Simulation summary

1. RbGeCl3 [P21/m]: GGA-PBEsol lattice constant a 5.691 Å, lattice constant b 6.946 Å, density 2.952 g/cm³, mean distance to the nearest neighbour 2.529 Å, β of the conventional cell 106.2 °, mean distance from Rb to its 10 nearest neighbours 3.476 Å [expt.: a = 7.988, b = 6.941, c = 5.8 Å (diffraction, on the paper's own axes)]
2. MnFe₃ [C2/m]: PET-OMat-S (machine-learned potential) bulk modulus 94 GPa